Relaxed structures from a DFT study of Pt on Sr's site in SrTiO3 (Pm-3m)

They can include metastable forms and reference structures, such as a clean host or a free molecule. Learned potentials proposed many of the starting structures, and made any amorphous part.

A periodic cell (O36PtSr11Ti12, charge +2, atomic moments summing to 1.8 μB), relaxed in r2SCAN:
60
Lattice="3.9067 7.8133 3.9067 3.9067 3.9067 -7.8133 -3.9067 7.8133 -3.9067" pbc="T T T"
O 2.02 7.734 -9.658
O 2.056 9.91 -7.905
Sr -0.002 11.675 -7.931
O 1.752 13.451 -7.917
Sr 3.897 15.608 -7.802
O 3.869 5.655 -6.343
O -0.012 9.66 -6.085
O 3.878 13.636 -6.077
O 2.006 7.752 -6.031
Ti -1.839 9.812 -5.997
O 1.917 15.546 -6.034
Ti 1.871 5.801 -5.946
Ti 2.018 9.742 -5.894
O 5.782 7.747 -5.761
O 3.895 9.727 -5.831
O 1.94 11.676 -5.781
O -0.015 13.603 -5.795
Ti 5.778 13.583 -5.847
Ti 1.928 13.657 -5.847
O -0.051 5.888 -5.746
O 3.874 17.439 -5.738
O -2.127 7.749 -5.475
O 2.125 5.919 -3.993
O 1.834 9.625 -3.953
Sr 0.084 11.728 -3.955
Sr 3.923 15.563 -3.968
Sr 0.088 7.772 -3.941
Sr 3.902 7.807 -3.92
Pt -3.218 8.463 -3.941
O 5.897 9.777 -3.944
O -1.663 9.956 -3.947
Sr 3.894 11.63 -3.939
O 5.518 13.543 -3.942
O 2.037 13.78 -3.915
O -2.113 7.745 -2.423
O 1.893 3.842 -2.163
O -0.013 5.873 -2.117
O 3.89 9.686 -2.098
Ti 5.911 9.761 -2.063
O 1.965 11.651 -2.116
O -0.023 13.526 -2.112
Ti -1.952 5.741 -2.006
Ti 1.97 5.849 -1.997
Ti 2.033 9.712 -1.953
O 1.948 7.764 -1.903
Ti -1.83 9.833 -1.903
Ti 1.919 13.556 -1.905
O -0.002 9.697 -1.783
O 5.761 11.645 -1.829
O -0.031 1.767 -1.522
O 1.871 5.705 -0.058
Sr 3.902 11.691 -0.053
Sr 0.022 3.951 -0.019
Sr 0.032 7.745 -0.008
Sr 3.884 7.729 -0.019
O 5.663 9.52 0.023
O 2.151 9.806 0.011
O 1.877 13.326 -0.03
O 1.896 7.752 1.776
Ti 2.016 5.878 1.948

A periodic cell (O36PtSr11Ti12, charge +1, atomic moments summing to 0.9 μB), relaxed in r2SCAN:
60
Lattice="3.9067 7.8133 3.9067 3.9067 3.9067 -7.8133 -3.9067 7.8133 -3.9067" pbc="T T T"
O 2.001 7.777 -9.649
O 2.052 9.947 -7.892
Sr 0.002 11.723 -7.92
O 1.769 13.502 -7.881
Sr 3.899 15.64 -7.785
O 3.876 5.698 -6.25
O -0.02 9.707 -6.072
O 1.989 7.793 -6.031
Ti -1.871 9.838 -5.981
O 3.875 13.675 -6.05
O 1.907 15.588 -6.022
Ti 1.907 5.845 -5.91
Ti 2 9.777 -5.867
O 3.885 9.763 -5.812
O 1.934 11.712 -5.762
O -0.025 13.641 -5.778
Ti 5.82 13.631 -5.804
Ti 1.944 13.699 -5.83
O -0.045 5.913 -5.743
O 5.77 7.782 -5.739
O 3.869 17.477 -5.732
O -2.117 7.795 -5.536
O 2.117 5.97 -3.985
Sr 0.051 7.816 -3.921
Sr 3.894 7.851 -3.894
Pt -3.23 8.492 -3.932
O 1.822 9.651 -3.947
O 5.887 9.818 -3.93
O -1.684 10.003 -3.939
Sr 3.892 11.682 -3.912
Sr 0.073 11.76 -3.933
O 5.541 13.581 -3.935
O 2.035 13.823 -3.907
Sr 3.929 15.605 -3.946
O -2.106 7.789 -2.343
O 1.883 3.886 -2.162
O -0.02 5.905 -2.108
O 3.88 9.728 -2.088
O 1.954 11.692 -2.113
O -0.032 13.563 -2.101
Ti -1.95 5.811 -1.986
Ti 1.97 5.884 -1.962
Ti 5.909 9.805 -2.035
O 1.94 7.8 -1.881
Ti -1.87 9.846 -1.889
Ti 2.015 9.762 -1.921
Ti 1.922 13.627 -1.883
O -0.016 9.731 -1.783
O 5.754 11.683 -1.815
O -0.021 1.814 -1.613
Sr 0.019 3.952 -0.001
O 1.853 5.728 -0.045
Sr 0.026 7.794 0.016
Sr 3.894 7.786 0.026
O 5.679 9.577 0.009
O 2.129 9.855 0.01
Sr 3.895 11.737 -0.034
O 1.877 13.374 -0.022
O 1.882 7.786 1.78
Ti 2.004 5.911 1.974

A periodic cell (O36PtSr11Ti12, charge +4), relaxed in r2SCAN with forces of up to 0.30 eV/Å left:
60
Lattice="3.9067 7.8133 3.9067 3.9067 3.9067 -7.8133 -3.9067 7.8133 -3.9067" pbc="T T T"
Ti 1.932 9.669 -9.683
O 2.091 15.7 -9.58
O 2.054 7.764 -9.532
O 0.008 9.641 -9.461
Sr 0.069 11.73 -7.868
O 2.081 9.995 -7.811
O 2.004 13.495 -7.813
Sr 3.864 15.561 -7.82
O 1.902 7.795 -6.159
O 5.63 11.729 -6.083
O 1.909 15.659 -6.027
Ti 2.01 9.733 -5.884
O 0.008 9.803 -5.941
O -0.011 13.609 -5.871
Ti 1.938 13.644 -5.933
O 3.912 6.071 -5.757
Ti -1.832 9.851 -5.846
O 1.98 3.984 -5.684
Ti 2.054 5.876 -5.656
O 3.956 9.672 -5.682
O 2.033 11.719 -5.703
O 3.953 13.762 -5.718
O -1.919 7.826 -5.402
Sr 0.06 11.732 -3.952
Sr 0.032 3.916 -3.947
O 1.925 6.075 -3.885
Sr 3.945 7.802 -3.856
O 1.892 9.601 -3.933
O -1.863 10.101 -3.904
Sr 3.962 11.661 -3.943
O 1.912 13.851 -3.897
Sr 3.858 15.629 -3.905
Sr 0.007 7.83 -3.845
O 6.353 10.11 -3.835
O -2.333 7.823 -2.426
O 1.848 3.928 -2.111
Ti 1.985 9.725 -2.051
Ti -1.962 9.793 -2.062
O 3.934 9.84 -2.101
O 1.87 11.731 -2.11
Ti 2.073 13.587 -2.094
O 3.94 13.639 -2.067
O -0.045 5.975 -2.013
O 0.025 14.026 -1.983
Ti 1.949 5.865 -1.89
O -0.018 9.632 -1.931
Ti 5.946 9.798 -1.923
O 2.029 7.818 -1.804
O -0.541 1.229 -0.554
Pt 0.457 15.06 -0.302
Sr -0.004 7.813 -0.062
Sr 3.932 7.824 -0.07
Sr 0.054 3.905 0.033
O 1.962 5.72 0.024
O 2.025 9.928 -0.01
O 1.708 13.488 -0.009
O 5.705 9.646 0.078
Ti 1.881 9.687 1.777
Ti 1.957 5.885 1.95
O 3.888 9.605 2.07

A periodic cell (O36PtSr11Ti12, charge +3, atomic moments summing to 0.9 μB), relaxed in r2SCAN with forces of up to 0.37 eV/Å left:
60
Lattice="3.9067 7.8133 3.9067 3.9067 3.9067 -7.8133 -3.9067 7.8133 -3.9067" pbc="T T T"
Ti 1.988 9.82 -9.721
O 0.001 9.685 -9.546
O 2.116 11.761 -9.516
O 2.077 9.678 -7.788
Sr 0.075 11.688 -7.836
O 1.71 13.78 -7.812
O 3.452 4.604 -6.45
O 5.665 7.733 -5.963
O 3.889 13.703 -6.037
Ti 1.815 5.956 -5.859
O -0.002 9.688 -5.922
Ti -1.869 9.862 -5.923
O 1.941 11.727 -5.923
Ti 1.95 13.653 -5.904
O 2.133 7.776 -5.78
Ti 5.89 9.747 -5.821
Ti 2.03 9.797 -5.826
O 5.821 11.698 -5.818
Ti 5.841 13.647 -5.79
O 3.906 9.819 -5.745
O 0.011 13.658 -5.693
O 1.916 15.623 -5.729
O -0.002 5.899 -5.609
Pt -3.344 7.996 -4.317
O 2.22 5.75 -3.987
Sr 3.962 11.72 -3.955
O 1.818 2.052 -3.869
Sr 0.031 3.912 -3.854
Sr 0.049 7.851 -3.853
Sr 3.93 7.873 -3.874
O 5.967 9.569 -3.909
O 1.878 9.873 -3.874
Sr 0.017 11.71 -3.939
O 2.119 13.601 -3.853
O 5.566 13.845 -3.907
Sr 3.885 15.657 -3.92
O -2.302 6.237 -3.842
O -1.841 9.621 -3.82
O 0.033 5.877 -2.157
O 6.045 11.755 -2.199
O 3.987 9.931 -2.059
O -0.021 13.53 -2.139
O 2.015 7.847 -2.029
Ti 5.961 9.657 -2.002
Ti 1.904 13.601 -2.004
O 1.813 15.624 -1.984
O 1.947 3.891 -1.868
Ti 1.995 5.899 -1.94
Ti -1.711 9.768 -1.871
Ti 2.105 9.788 -1.893
O 0.069 9.886 -1.762
O 2.013 11.77 -1.732
O -0.004 1.838 -1.555
Sr 0.023 3.955 -0.035
O 1.83 5.909 -0.031
Sr 3.902 7.774 0.031
O 2.185 9.676 0.025
Sr 0.094 7.793 0.051
Sr 0.102 11.781 0.06
O 2.05 11.749 1.807

A periodic cell (O36PtSr11Ti12, charge +3, atomic moments summing to 2.7 μB), relaxed in r2SCAN with forces of up to 0.45 eV/Å left:
60
Lattice="3.9067 7.8133 3.9067 3.9067 3.9067 -7.8133 -3.9067 7.8133 -3.9067" pbc="T T T"
Ti 2.008 9.833 -9.687
O -0.003 9.752 -9.544
O 2.153 11.744 -9.535
O 2.112 9.682 -7.81
Sr 0.066 11.711 -7.841
O 1.706 13.734 -7.812
Sr 3.959 15.723 -7.741
O 3.788 4.913 -6.623
O 0.015 9.655 -5.998
Ti -1.818 9.866 -5.971
O 3.908 13.65 -6.021
Ti 1.784 5.865 -5.859
O 5.641 7.707 -5.931
O 1.907 11.713 -5.902
Ti 1.934 13.697 -5.896
O 2.143 7.75 -5.808
Ti 2.04 9.778 -5.813
Ti 5.806 13.662 -5.825
O 1.985 15.607 -5.78
O 3.906 9.824 -5.738
O 0.005 13.697 -5.683
O -0.035 5.982 -5.594
Pt -3.292 8.092 -4.265
O 2.233 5.813 -3.954
Sr 0.033 11.721 -3.956
Sr 0.045 3.884 -3.877
O -2.338 6.307 -3.86
Sr 0.102 7.829 -3.857
Sr 3.937 7.867 -3.878
O -1.718 9.65 -3.87
O 5.959 9.652 -3.903
O 1.837 9.837 -3.875
Sr 3.963 11.684 -3.94
O 5.58 13.762 -3.888
Sr 3.909 15.646 -3.948
O 2.118 13.614 -3.843
O 0.014 5.819 -2.187
O 3.917 9.719 -2.067
O -0.02 13.479 -2.127
Ti 1.983 5.891 -1.957
O 1.903 7.824 -1.984
Ti 5.955 9.789 -2.02
Ti 1.912 13.585 -2.009
O 1.745 15.626 -1.963
O 1.984 3.885 -1.923
Ti -1.719 9.781 -1.862
Ti 2.085 9.753 -1.889
O 5.695 11.706 -1.919
O 0.052 9.931 -1.728
O 2.061 11.762 -1.735
O 0.029 1.838 -1.521
Sr 0.016 3.944 -0.007
O 1.812 5.86 -0.026
Sr 3.918 7.79 -0.018
O 2.184 9.678 0.048
O 5.687 9.773 0.039
Sr 0.085 7.785 0.07
O 2 11.713 1.829
Ti 1.997 5.877 1.962
O 1.972 7.767 1.971

A periodic cell (O36PtSr11Ti12, charge +5, atomic moments summing to 0.9 μB), relaxed in r2SCAN with forces of up to 0.28 eV/Å left:
60
Lattice="3.9067 7.8133 3.9067 3.9067 3.9067 -7.8133 -3.9067 7.8133 -3.9067" pbc="T T T"
Ti 1.966 9.791 -9.672
O 1.985 11.757 -9.469
O 1.816 6.057 -7.784
Sr 0.008 7.847 -7.847
O 1.987 9.647 -7.766
Sr 0.094 11.695 -7.786
O 1.807 13.837 -7.823
Sr 3.966 15.669 -7.741
O 3.512 4.464 -6.754
O 2.322 3.954 -6.236
Ti -1.862 9.903 -5.953
O -1.882 7.834 -5.934
O 2.05 11.729 -5.938
Ti 1.931 13.656 -5.897
O 3.873 13.812 -5.901
Ti 1.778 5.973 -5.841
O 3.92 9.702 -5.831
O 0.001 9.818 -5.806
Ti 2.008 9.813 -5.807
Ti 5.817 9.771 -5.805
O 5.648 11.735 -5.797
O 0.017 13.563 -5.804
Ti 5.799 13.618 -5.797
O -0.016 5.756 -5.712
O 2.022 7.778 -5.719
O 1.832 15.634 -5.69
O 3.909 17.449 -5.743
Pt -3.203 7.88 -4.486
O 2.168 5.683 -4.015
Sr 3.924 11.71 -3.957
O 1.92 2.149 -3.885
O -2.101 6.28 -3.854
Sr 3.905 7.848 -3.857
O 5.837 9.549 -3.894
O 1.976 9.889 -3.877
Sr 0.022 11.718 -3.917
Sr -0.005 3.927 -3.819
Sr 0.065 7.854 -3.824
O -2.123 9.467 -3.809
O 1.945 13.571 -3.844
O -1.807 3.949 -2.081
O -1.932 11.672 -2.114
O 0.06 5.949 -2.029
O 2.103 7.845 -2.034
Ti 5.936 9.632 -2.012
O 3.979 10.043 -1.959
Ti 1.944 13.578 -2.006
Ti 1.996 5.899 -1.892
Ti -1.713 9.735 -1.865
O 0.064 9.725 -1.906
Ti 2.107 9.775 -1.883
O 1.862 3.894 -1.792
O 1.805 11.78 -1.778
O 0.007 14.052 -1.74
Sr -0.012 3.932 -0.022
O 2.016 5.951 0.017
Sr 0.076 7.776 0.034
Sr 3.89 7.811 0.035
O 2.072 9.702 0.027
O 3.923 9.461 2.193

A periodic cell (O78PtSr25Ti26, charge +2, atomic moments summing to 1.8 μB), relaxed in r2SCAN:
130
Lattice="11.72 3.9067 0 0 11.72 -3.9067 3.9067 0 11.72" pbc="T T T"
O 1.822 11.71 -2.412
O 7.803 13.678 -2.058
Ti 1.949 9.723 -1.983
Ti 9.77 9.792 -1.965
O 3.891 9.863 -2.015
O 9.729 11.708 -2.007
Ti 9.831 13.726 -2.007
O 7.819 9.714 -1.902
Ti 5.864 9.791 -1.939
O 5.893 11.735 -1.883
O 2.004 7.817 -1.754
O 11.711 13.593 -1.844
O 2.025 9.999 -0.055
Pt 0.718 0.717 -0.01
O 5.725 1.924 -0.001
O 2.238 2.252 -0.011
Sr 7.831 3.891 -0.011
Sr 4.024 4.011 -0.003
O 1.911 5.689 -0.008
O 5.986 5.949 0.004
O 9.443 5.866 -0.005
Sr 3.949 7.854 0.011
Sr 7.8 7.866 0.006
Sr 11.707 7.91 -0.005
O 5.814 9.709 0.005
O 9.827 9.806 -0.004
Sr 3.965 11.704 0.045
Sr 7.846 11.72 -0.02
Sr 11.687 11.73 0
O 9.655 13.623 0.003
O 11.711 5.726 1.492
O 1.981 7.835 1.773
O 5.904 11.737 1.846
O 11.725 13.662 1.842
Ti 5.94 1.973 1.934
O 5.865 3.919 1.882
Ti 9.71 5.848 1.912
Ti 1.964 5.939 1.935
O 3.916 5.861 1.869
O 9.867 7.796 1.912
O 7.83 9.728 1.912
Ti 1.947 9.818 1.948
Ti 9.766 13.681 1.926
O 9.698 3.906 2.047
Ti 5.866 5.883 1.968
O 3.915 9.794 2.004
Ti 5.871 9.793 1.993
Ti 9.784 9.767 1.954
O 11.739 9.814 1.998
O 9.747 11.726 1.997
O 3.899 1.917 2.145
Ti 2.075 2.083 2.054
O 1.916 3.907 2.135
O 7.82 5.9 2.126
O 5.849 7.834 2.079
O 1.743 1.769 3.845
O 5.996 2.062 3.922
Sr 7.837 3.914 3.909
Sr 11.683 3.867 3.884
Sr 3.949 3.966 3.942
O 5.776 5.753 3.913
O 10.001 5.922 3.869
O 2.03 5.992 3.884
Sr 3.902 7.833 3.901
Sr 7.845 7.839 3.911
O 9.723 9.735 3.902
O 5.919 9.979 3.937
Sr 3.864 11.675 3.939
Sr 7.876 11.713 3.855
Sr 11.736 11.751 3.908
O 13.598 13.586 3.879
O 9.889 13.742 3.899
Sr 11.719 7.884 3.953
O 3.908 1.954 5.68
O 7.84 5.847 5.731
O 5.902 7.819 5.675
O 13.705 7.813 5.729
O 3.901 9.699 5.748
Ti 5.867 1.952 5.818
O 9.799 3.925 5.795
Ti 9.811 5.88 5.826
O 11.723 9.759 5.793
Ti 13.682 9.82 5.841
O 9.781 11.741 5.807
Ti 9.848 13.693 5.831
O 3.922 5.893 5.927
Ti 5.886 5.865 5.856
Ti 13.698 5.883 5.924
O 9.735 7.836 5.889
Ti 5.855 9.699 5.913
Ti 9.773 9.798 5.858
O 7.793 9.857 5.907
O 13.649 11.724 5.92
O 11.714 13.672 5.948
Ti 13.736 13.729 5.892
O 7.803 1.99 6.015
O 5.849 3.911 6.014
O 13.666 3.927 5.968
O 11.749 5.91 6.019
O 5.732 11.713 6.303
Sr 11.715 3.909 7.794
Sr 3.885 3.989 7.767
Sr 7.881 3.97 7.755
O 9.67 5.833 7.796
O 13.9 5.948 7.828
O 5.962 6.036 7.807
Sr 3.868 7.827 7.806
Sr 7.868 7.827 7.795
Sr 11.718 7.864 7.806
O 5.849 9.438 7.813
O 13.621 9.698 7.799
O 9.828 9.834 7.809
Sr 7.918 11.729 7.809
Sr 11.752 11.727 7.804
O 13.694 13.682 7.807
O 5.635 1.759 7.866
O 7.8 1.934 9.564
O 5.808 3.911 9.554
O 13.593 3.91 9.636
O 11.717 5.92 9.586
Ti 5.981 2.082 9.658
O 3.93 5.913 9.697
Ti 9.764 5.891 9.741
O 9.708 7.831 9.707
O 9.778 3.925 9.818
O 7.818 5.834 9.843
Ti 5.871 5.916 9.764
Ti 13.6 5.865 9.819
O 13.779 7.794 9.806
O 3.891 1.817 10.214

A periodic cell (O78PtSr25Ti26, charge +4), relaxed in r2SCAN:
130
Lattice="11.72 3.9067 0 0 11.72 -3.9067 3.9067 0 11.72" pbc="T T T"
O 2.052 7.838 -2.165
O 7.812 9.647 -1.956
Ti 5.845 9.75 -2.002
Ti 9.759 9.686 -1.988
O 3.905 9.826 -2.029
O 5.952 11.736 -2.037
Ti 9.828 13.526 -1.993
O 7.857 13.866 -1.953
O 5.745 7.812 -1.886
Ti 1.945 9.827 -1.894
O 11.709 13.521 -1.851
O 9.65 11.696 -1.834
O 2.021 11.724 -1.651
Sr 7.715 7.838 -0.062
Sr 11.666 7.83 -0.067
O 5.852 2.03 0.009
Sr 7.78 3.896 -0.026
Sr 3.95 3.956 -0.02
O 5.934 5.775 -0.003
O 1.909 5.985 -0.027
O 9.535 6.064 -0.038
Sr 3.877 7.805 -0.02
O 1.976 9.605 0.007
O 9.769 9.642 -0.006
O 5.849 9.85 -0.003
Sr 3.957 11.668 0.039
Sr 7.81 11.678 -0.011
Sr 11.713 11.7 0.02
O 9.724 13.795 -0.008
O 1.733 1.639 0.095
O 11.267 4.478 1.233
O 9.965 3.908 1.626
O 1.8 3.813 1.758
O 1.981 11.711 1.83
Ti 5.988 1.964 1.923
Ti 1.894 5.837 1.921
O 3.884 5.811 1.882
Ti 5.781 5.84 1.948
Ti 9.637 5.912 1.885
O 5.865 7.792 1.869
O 3.917 9.733 1.946
Ti 5.841 9.734 1.907
Ti 9.759 9.785 1.921
O 9.744 11.705 1.85
Ti 9.749 13.691 1.905
Ti 2.132 1.912 2.031
O 3.914 1.979 1.975
O 9.942 7.745 2.027
Ti 1.954 9.748 1.983
O 7.812 9.701 1.96
O 11.708 9.793 1.974
O 7.792 13.642 2.008
O 11.712 13.677 1.966
O 5.822 3.914 2.059
O 7.841 5.784 2.072
O 1.944 7.789 2.055
O 5.853 11.703 2.076
O 10.001 5.709 3.795
Sr 3.869 7.757 3.835
O 5.912 1.841 3.905
O 1.746 2.087 3.858
Sr 11.751 3.839 3.926
Sr 3.918 3.924 3.929
Sr 7.802 3.897 3.944
O 1.998 5.731 3.871
O 5.787 5.986 3.903
Sr 7.821 7.811 3.877
O 9.706 9.828 3.895
Sr 3.895 11.708 3.874
Sr 7.857 11.715 3.85
Sr 11.735 11.733 3.88
O 9.737 13.596 3.911
O 13.735 13.757 3.921
Sr 11.737 7.881 3.951
O 5.796 9.649 3.954
O 3.898 1.984 5.737
O 5.911 3.904 5.749
O 7.821 5.942 5.716
O 9.826 7.812 5.738
O 13.847 11.749 5.729
Ti 5.859 1.918 5.794
Ti 5.873 5.812 5.848
Ti 9.807 5.859 5.819
Ti 5.915 9.664 5.806
Ti 9.805 9.775 5.824
Ti 13.713 9.782 5.839
O 11.721 9.883 5.793
O 5.896 11.73 5.78
O 11.694 13.521 5.847
Ti 9.797 13.662 5.822
O 9.715 3.91 5.914
O 3.915 5.784 5.883
Ti 13.67 5.849 5.894
O 13.619 7.824 5.937
O 7.765 9.68 5.929
O 9.628 11.711 5.919
Ti 13.642 13.699 5.908
O 11.722 5.811 5.968
O 5.715 7.848 6.051
O 3.872 10.176 6.086
Pt 4.555 11.788 7.236
Sr 3.883 3.946 7.737
O 5.744 2.065 7.838
Sr 7.861 3.931 7.767
Sr 11.71 3.894 7.788
O 5.929 5.719 7.795
O 13.801 5.771 7.803
O 9.663 5.925 7.776
Sr 3.883 7.828 7.816
Sr 7.869 7.77 7.794
Sr 11.726 7.808 7.78
O 9.801 9.686 7.789
O 13.635 9.878 7.788
Sr 7.88 11.705 7.809
Sr 11.712 11.671 7.786
O 13.585 13.46 7.816
O 5.687 10.177 7.86
O 11.687 6 9.623
O 13.84 7.793 9.624
Ti 5.902 2.087 9.673
O 9.852 3.896 9.689
Ti 5.847 5.943 9.735
Ti 9.747 5.856 9.734
O 15.622 9.881 9.717
O 7.753 2.053 9.817
O 13.372 3.907 9.801
O 7.798 5.749 9.813
Ti 13.585 5.797 9.795
O 5.693 3.888 9.908
O 3.867 1.634 10.001

A periodic cell (O78PtSr25Ti26), relaxed in r2SCAN:
130
Lattice="11.72 3.9067 0 0 11.72 -3.9067 3.9067 0 11.72" pbc="T T T"
Ti 1.855 9.792 -2
O 3.909 9.777 -1.976
Ti 5.805 9.771 -1.952
O 7.806 9.766 -1.95
O 7.834 13.764 -2.042
O 1.973 7.806 -1.95
Ti 9.719 9.771 -1.95
O 11.705 9.76 -1.929
O 1.948 11.718 -1.887
O 5.904 11.722 -1.938
O 9.708 11.723 -1.941
Ti 9.733 13.63 -1.901
O 11.731 13.544 -1.799
O 1.969 2.005 0.002
Sr 3.815 3.897 -0.004
Sr 7.376 3.896 0
Pt 10.167 3.909 0.011
O 1.981 5.864 0.004
O 5.757 5.871 -0.007
O 9.974 5.937 0.004
Sr 3.865 7.823 -0.019
Sr 7.759 7.821 -0.004
Sr 11.717 7.81 -0.006
O 5.824 9.748 0.001
O 2.017 9.761 0.016
O 9.763 9.755 -0.002
Sr 3.877 11.706 -0.002
Sr 7.762 11.713 0.017
Sr 11.718 11.693 0.011
O 9.681 13.671 0
O 7.828 5.756 1.841
Ti 1.851 1.908 1.914
Ti 1.928 9.748 1.906
O 11.707 9.71 1.94
O 7.808 9.812 1.924
Ti 9.731 9.793 1.949
O 5.831 11.716 1.943
O 9.787 11.718 1.949
O 11.702 13.689 1.886
O 3.895 1.895 1.975
Ti 5.767 1.931 1.977
O 2.024 3.915 1.96
O 5.764 3.906 1.963
O 9.968 3.913 2.039
Ti 1.925 5.831 1.963
O 3.9 5.927 2.009
Ti 5.808 5.878 1.966
Ti 9.729 5.926 2.009
O 1.9 7.81 1.967
O 5.918 7.806 1.952
O 9.672 7.811 1.958
O 3.896 9.729 2.016
Ti 5.836 9.776 1.976
O 7.81 13.663 1.978
Ti 9.748 13.687 1.964
O 11.729 6.011 2.104
O 5.878 1.948 3.904
O 1.999 1.962 3.925
Sr 3.875 3.894 3.9
Sr 7.756 3.901 3.913
Sr 11.724 3.901 3.892
O 5.925 5.867 3.896
O 9.658 5.867 3.908
Sr 3.889 7.798 3.891
Sr 11.703 7.837 3.93
Sr 7.769 7.86 3.945
O 5.913 9.76 3.896
O 9.759 9.763 3.899
O 13.632 9.762 3.914
Sr 3.902 11.716 3.904
Sr 7.767 11.718 3.917
Sr 11.687 11.695 3.893
O 9.812 13.667 3.904
O 13.577 13.671 3.911
O 3.917 9.62 5.717
O 5.835 3.906 5.834
Ti 13.656 5.842 5.811
O 3.897 5.9 5.814
O 11.7 5.868 5.786
O 5.841 11.723 5.796
O 9.828 11.726 5.84
Ti 13.639 13.612 5.792
O 3.894 1.951 5.906
Ti 5.838 1.968 5.891
O 9.765 3.905 5.859
O 13.673 3.904 5.877
O 7.81 5.825 5.935
Ti 5.847 5.892 5.863
Ti 9.743 5.859 5.874
O 5.919 7.805 5.854
O 9.733 7.812 5.863
O 13.681 7.815 5.884
O 11.712 9.728 5.875
Ti 13.642 9.743 5.864
Ti 5.762 9.813 5.887
O 7.817 9.812 5.872
Ti 9.715 9.768 5.867
O 13.592 11.72 5.859
Ti 9.682 13.65 5.852
O 11.742 13.773 5.956
O 5.887 1.968 7.802
Sr 3.903 3.937 7.786
Sr 7.762 3.899 7.83
Sr 11.686 3.898 7.809
O 5.798 5.852 7.806
O 9.845 5.862 7.814
O 13.567 5.858 7.819
Sr 3.906 7.823 7.808
Sr 7.768 7.839 7.809
Sr 11.682 7.839 7.791
O 5.862 9.713 7.811
O 9.766 9.784 7.812
O 13.691 9.785 7.818
Sr 7.718 11.716 7.811
Sr 11.661 11.721 7.81
O 13.877 13.6 7.818
O 3.911 2.103 9.622
O 7.805 1.896 9.737
O 9.683 3.905 9.745
O 13.882 3.91 9.704
O 7.811 5.9 9.693
Ti 9.709 5.876 9.749
Ti 13.645 5.912 9.698
Ti 5.754 1.928 9.789
O 5.914 3.919 9.77
Ti 5.826 5.867 9.762
O 9.801 7.808 9.751
O 13.607 7.815 9.756
O 11.737 5.771 9.878
O 9.687 1.926 11.718

A periodic cell (O78PtSr25Ti26, charge +1, atomic moments summing to 0.9 μB), relaxed in r2SCAN:
130
Lattice="11.72 3.9067 0 0 11.72 -3.9067 3.9067 0 11.72" pbc="T T T"
O 1.817 11.718 -2.335
O 7.795 13.671 -2.072
Ti 1.944 9.754 -1.983
O 3.892 9.846 -2.022
Ti 9.773 9.789 -1.964
O 9.722 11.706 -2.019
Ti 9.823 13.724 -2.005
O 7.816 9.716 -1.896
Ti 5.86 9.789 -1.939
O 5.886 11.731 -1.876
O 1.997 7.815 -1.766
O 11.704 13.584 -1.843
O 2.032 9.99 -0.053
Pt 0.701 0.699 -0.013
O 2.224 2.241 -0.015
Sr 7.834 3.896 -0.012
Sr 4.003 3.996 -0.01
O 1.895 5.688 -0.01
O 9.466 5.86 -0.009
O 5.987 5.953 -0.003
Sr 3.942 7.85 0.004
Sr 7.808 7.859 0.005
Sr 11.72 7.872 -0.008
O 5.804 9.696 0.001
O 9.834 9.813 -0.006
Sr 3.961 11.711 0.043
Sr 7.842 11.721 -0.023
Sr 11.695 11.726 -0.004
O 9.649 13.611 -0.005
O 11.718 5.726 1.568
O 1.98 7.83 1.77
O 5.905 11.736 1.83
O 11.725 13.663 1.829
Ti 5.925 1.971 1.933
O 5.859 3.916 1.861
Ti 9.744 5.846 1.911
Ti 1.966 5.925 1.935
O 3.913 5.855 1.856
O 9.852 7.802 1.901
O 7.827 9.733 1.899
Ti 9.77 13.683 1.918
Ti 2.043 2.055 2.048
Ti 5.877 5.883 1.965
Ti 1.95 9.815 1.953
O 3.914 9.793 2.008
Ti 5.87 9.795 1.994
Ti 9.785 9.765 1.952
O 11.736 9.813 2.006
O 9.748 11.727 2.004
O 3.894 1.911 2.134
O 1.906 3.904 2.129
O 9.687 3.901 2.051
O 7.819 5.897 2.114
O 5.847 7.832 2.075
O 1.767 1.789 3.867
O 5.994 2.07 3.913
Sr 7.831 3.916 3.902
Sr 11.702 3.884 3.857
Sr 3.94 3.956 3.933
O 5.763 5.745 3.905
O 9.993 5.932 3.869
O 2.036 5.994 3.883
Sr 3.905 7.832 3.9
Sr 7.839 7.839 3.907
O 9.715 9.723 3.899
O 5.926 9.974 3.927
Sr 7.872 11.718 3.857
Sr 11.732 11.748 3.906
O 13.586 13.572 3.877
O 9.889 13.751 3.893
Sr 11.723 7.88 3.951
Sr 3.882 11.697 3.966
O 3.912 1.954 5.685
O 7.837 5.848 5.717
O 5.899 7.82 5.672
O 13.705 7.816 5.73
O 3.895 9.688 5.739
Ti 5.869 1.961 5.821
O 9.799 3.924 5.775
Ti 9.806 5.877 5.83
O 11.722 9.756 5.783
Ti 13.679 9.819 5.844
O 9.779 11.737 5.789
Ti 9.836 13.69 5.831
O 3.919 5.895 5.934
Ti 5.881 5.88 5.851
Ti 13.7 5.884 5.921
O 9.738 7.832 5.897
Ti 5.848 9.732 5.919
O 7.797 9.842 5.907
Ti 9.766 9.796 5.861
O 13.641 11.72 5.928
O 11.707 13.667 5.95
Ti 13.73 13.726 5.891
O 7.809 1.992 6.002
O 5.852 3.915 6.004
O 13.667 3.925 5.973
O 11.746 5.908 6.017
O 5.731 11.721 6.219
O 5.666 1.78 7.835
Sr 11.716 3.911 7.794
Sr 3.891 3.987 7.77
Sr 7.867 3.963 7.764
O 9.659 5.814 7.792
O 5.964 6.031 7.801
O 13.894 5.956 7.823
Sr 3.874 7.833 7.809
Sr 7.858 7.829 7.798
Sr 11.724 7.856 7.812
O 5.845 9.46 7.809
O 13.612 9.689 7.799
O 9.83 9.843 7.807
Sr 7.875 11.736 7.808
Sr 11.743 11.727 7.805
O 13.693 13.685 7.803
O 7.797 1.926 9.568
O 5.804 3.906 9.555
O 13.586 3.902 9.627
O 11.717 5.908 9.586
Ti 5.953 2.055 9.66
O 3.924 5.909 9.685
Ti 9.779 5.888 9.741
O 9.713 7.827 9.689
O 9.773 3.921 9.825
O 7.814 5.832 9.847
Ti 5.873 5.914 9.765
Ti 13.64 5.861 9.825
O 13.758 7.797 9.813
O 3.901 1.816 10.128
O 9.623 1.908 11.714
